We ran PBEsol on LiMg in P-6m2 and found that its volume is 21 Å³/atom.
When Mn3 N1 Rh1 in Pm-3m is calculated with LDA, the volume is 10 Å³/atom.
We ran r²SCAN on Pb1 S3 Se1 Sn3 in Pm-3m and found that its volume is 26 Å³/atom.
When β-silicon nitride (-1.2% equibiaxial strain in (0001)) is calculated with PBEsol, the volume is 10 Å³/atom. Experiment gives unstrained Si3N4 (P63/m) a volume of 10.39 Å³/atom (200 K, diffraction).
We ran PBE on La2 O6 Sc1 Ti1 in P4/mmm (under 4.5 GPa) and found that its volume is 13 Å³/atom.
When bismuth indate (BiInO3) in R32 is calculated with PBEsol, the volume is 15 Å³/atom. When BiInO3 (Pna21) is measured, the volume is 13.99 Å³/atom (diffraction).
We ran LDA on GeSi7 in Pm and found that its volume is 20 Å³/atom.
When Nb3 Ru5 Ta1 Ti1 in Pm is calculated with PBE, the volume is 16 Å³/atom.
We ran PET-OMat-S (machine-learned potential) on NaS in Fm-3m (at 6 GPa) and found that its volume is 20 Å³/atom. Experiment gives NaS (R-3m) at ambient pressure a volume of 26.23 Å³/atom (diffraction).
When ordered CdS0.5Se0.5 in P-4m2 (+1.5% equibiaxial strain in (001)) is calculated with PET-OMat-S (machine-learned potential), the volume is 28 Å³/atom.
We ran PBE on N6 Nb2 Ta3 V1 in P-6 and found that its volume is 11 Å³/atom.
We ran r²SCAN on Ge2 Nb1 Si2 Ti3 in Pmm2 (-0.8% equibiaxial strain in (001)) and found that its volume is 16 Å³/atom.
We ran PET-OMAD-S+D3(BJ) (machine-learned potential) on ordered Hf0.25Zr0.75O2 in Pmm2 and found that its volume is 11 Å³/atom.
We ran PBE on Au3 Be4 Cd1 in R3 and found that its volume is 14 Å³/atom.
When B1 lanthanum phosphide is calculated with PBEsol, the volume is 27 Å³/atom. When it is measured, the volume is 27.18 Å³/atom (diffraction).
We ran SevenNet-0 (machine-learned potential) on C1 N2 Ti4 in I4/mmm and found that its volume is 11 Å³/atom.